TASK gives Ga7P4Sb3 in Cm (+1.5% biaxial strain in the (001) plane, other dimensions held) a theoretical electronic band gap of 0.88 eV.

r2SCAN predicts that Pb3HfTi2O9 in Cmmm (at 6 GPa) has a theoretical electronic band gap of 2.43 eV.

r2SCAN gives rhombohedral PbAl2BaO6 in R32 a theoretical electronic band gap of 0.00 eV.

PBE+D3(BJ) gives cubic AlNaCs2Cl6 in Fm-3m (-3% biaxial strain in the (001) plane) a theoretical electronic band gap of 4.16 eV.

vdW-DF-cx predicts that tetragonal WMoO5 in I4mm has a theoretical electronic band gap of 0.00 eV.

HSE06@PBE gives trigonal ordered Na0.5Li2.5P in P3m1 (-2% biaxial strain in the (0001) plane) a theoretical electronic band gap of 1.49 eV.

Experiment gives MoP (P-6m2) a band gap of 0 eV (a metal, no gap). LDA (VWN) predicts that cubic MoP in Fm-3m has a theoretical electronic band gap of 0.00 eV.

PBEsol gives monoclinic In8Ag3Ni in C2 (-1% uniaxial strain along [001]) a theoretical electronic band gap of 0.00 eV.

PBE0@PBE gives rhombohedral GaInAl2S6 in R3 a theoretical electronic band gap of 3.03 eV.

As measured, unstrained MnO2 (β, P42/mnm) has a band gap of 0.26 eV. PBE+U predicts that tetragonal MnO2 in P42nm (+1% uniaxial strain along [110]) has a theoretical electronic band gap of 0.66 eV.

WC predicts that monoclinic TiZr2HfO8 in Pm (-2.4% biaxial strain in the (001) plane) has a theoretical electronic band gap of 3.02 eV.

optB88-vdW gives Lu2AgTl in Fm-3m (at 3 GPa) a theoretical electronic band gap of 0.00 eV.